When AuPd2V (P4/mmm) (uniaxially strained by -0.75% along [100]) is calculated with r²SCAN, the lattice constant c is 7.930 Å, the density is 12.73 g/cm³, the mean distance to the nearest neighbour is 2.669 Å, the shortest distance from Au to its first shell of neighbours is 2.742 Å, the longest distance from Au to its first shell of neighbours is 2.918 Å and the mean transverse strain is 0.239 %.
We ran HISS on MoN (P6_3/mmc) ((11-20) in-plane biaxial strain of +2.4%) (remark: without LO-TO splitting) and found that its highest zone-center phonon frequency is 633 cm-1.
When GaCo2Y2 (Immm) is calculated with GGA-PBEsol, the volume is 17.6 Å³/atom.
We ran r²SCAN on Ge2C3 (Imma) and found that its lowest optical phonon at the zone centre (negative if imaginary) is -56.73 cm⁻¹.
When Ni3W (R-3m) is calculated with r²SCAN, the density is 12.69 g/cm³, the mean distance to the nearest neighbour is 2.553 Å and the mean distance from W to its 12 nearest neighbours is 2.554 Å.
We ran r²SCAN on Zn4SSe2Te (Cmmm) (remark: without LO-TO splitting) and found that its highest zone-center phonon frequency is 212 cm-1.
We ran r²SCAN on BeBa3N2Se (P4/mmm) and found that its formation energy is -1.07 eV/atom.
We ran SCAN+rVV10 on InZrSe (P4/nmm) and found that its density of states within about 0.2 eV of the Fermi level is 0.463 states/eV per atom.
We ran HSE on ordered Hf0.5Ti0.5O2 (I4_1md) (uniaxially strained by +1.2% along [001]) and found that its lowest optical phonon at the zone centre (negative if imaginary) is -40.66 cm⁻¹.
We ran r2SCAN+SOC on RuZn2Al6 (P-62m) and found that its density of states within about 0.2 eV of the Fermi level is 0.355 states/eV per atom.
We ran LDA on CaZn2AlSi (Imm2) and found that its formation energy is -0.41 eV/atom.
When gamma-Mg2GeO4 (uniaxially strained by +1.5% along [001]) is calculated with PET-OMAD-S (machine-learned potential), the lowest optical phonon at the zone centre (negative if imaginary) is 183.2 cm⁻¹.
When SrBaFr2F6 (Fm-3m) ((111) in-plane biaxial strain of -1%) is calculated with HSE, the volume is 24.1 Å³/atom.
We ran HSE12s on WRu2VC4 (Pmm2) and found that its density of states within about 0.2 eV of the Fermi level is 0.125 states/eV per atom.
When SrPbP (P4/nmm) (at 1.5 GPa) is calculated with r²SCAN (remark: without LO-TO splitting), the highest zone-center phonon frequency is 334 cm-1.
When TlAgSe2 (R-3m) is calculated with WC, the volume is 22.6 Å³/atom. Experimentally, TlAgSe2 (P-31m) has a volume of 28.01 Å³/atom (diffraction).